Calculated properties

RPBE gives a (100)-oriented tetragonal LaCuOS surface (No. 129) (8.0-Å-thick slab) an ionisation energy of 3.85 eV.
r2SCAN+D3(BJ)-ATM gives the (001) surface of orthorhombic LaScO3 (Pnma) (5.6 Å film) an ionisation energy of 5.78 eV.
HSE06@PBE gives a (100)-oriented monoclinic SiO2 surface (No. 4) (4.4-Å-thick slab) an ionisation energy of 9.73 eV. Experimentally, SiO2 (amorphous) has an ionisation energy of 9.4 eV.
DFT-PBE gives a (010)-oriented orthorhombic AgTlSe surface (No. 62) (4.7-Å-thick slab) an ionisation energy of 3.88 eV.
DFT (LDA) predicts that the (010) surface of Si3Ge (Imm2) (12.9 Å film, hydrogen-capped) has an ionisation energy of 4.55 eV.
HSE06@PBE predicts that a (010)-oriented orthorhombic ordered ZnS0.5Se0.5 surface (No. 26) (6.8-Å-thick slab) has an ionisation energy of 6.38 eV.
rev-vdW-DF2 predicts that a two-dimensional crystal of orthorhombic GeS (1 ML) has an ionisation energy of 5.10 eV. Experimentally, GeS (orthorhombic layered, Pnma) has an ionisation energy of 5.74 eV (XPS).
DFT-HSE06 gives a (110)-oriented chalcopyrite AgAlSe2 surface (10.7-Å-thick slab) an ionisation energy of 6.46 eV.